DFT results

With DFT-PBEsol, we obtain for Li₄SiGeS₆ (#8) a volume of 19.6 Å³ per atom.

With DFT-PBEsol, we obtain for ordered Ge₀.₅Si₃.₅C (#8) a volume of 16.3 Å³ per atom.

Calculations on KBH₄ (potassium borohydride) (#137) with MACE-MPA-0 (machine-learned potential) yield a volume of 12.3 Å³ per atom. Experimentally, KBH4 (P42/nmc) has a volume of 12.01 Å³/atom (diffraction).

Calculations on W₃Nb₅ (#123) with PET-OMat-S (machine-learned potential) yield a volume of 17.4 Å³ per atom.

With DFT (r2SCAN), we obtain for ordered GaP₀.₈Sb₀.₂ (#8) a volume of 21.7 Å³ per atom.

With hybrid DFT (HSE06), we obtain for RaLi₂GeTe₂Se₂ (#42) a volume of 29.9 Å³ per atom.

With DFT (r2SCAN), we obtain for Pd₅Fe₄ (#139) a volume of 13.9 Å³ per atom.

With DFT (r2SCAN), we obtain for BiSc₈SbTe₆ (#42) a volume of 26.1 Å³ per atom.

With PET-OMat-S (machine-learned potential), we obtain for Cu₂SnS₃ (dicopper tin trisulfide) (#44) a volume of 20.5 Å³ per atom. In experiments on Cu2SnS3 (Cc), the volume is 20.06 Å³/atom (293 K, diffraction).

Calculations on InCu₂LaO₄ (#164) with DFT-PBEsol yield a volume of 15.9 Å³ per atom.

With r2SCAN+rVV10, we obtain for PS₂ (#164) a volume of 18.0 Å³ per atom.

Calculations on Al₂In₂PSb₃ (#8) with DFT-PBEsol yield a volume of 29.3 Å³ per atom.

With DFT (r2SCAN), we obtain for MgScGa (P-62m) a volume of 19.9 Å³ per atom.

Calculations on Zn₃Pt₇Pd (#8) with DFT-PBEsol yield a volume of 14.6 Å³ per atom.

Calculations on Ga₂SiSe (#122) with DFT (r2SCAN) yield a volume of 23.1 Å³ per atom.

Calculations on Ga₂Hf (#65) with DFT-PBEsol yield a volume of 17.1 Å³ per atom. Measurements on Ga2Hf (I41/amd) find a volume of 17.36 Å³/atom (diffraction).